Computed values

In the lab, MnF2 (P42/mnm) shows a volume of 13.10 Å³/atom (diffraction).
Task: estimate the r2SCAN+U+rVV10 result for MnF2 (Fm-3m).
Answer: volume 11.4 Å³ per atom

Q: What does r2SCAN give for Sr2ZnZrO5 (Ima2)?
A: The density is 5.19 g/cm³, the energy above competing phases is 35 meV/atom and the cohesive energy is 5.77 eV/atom.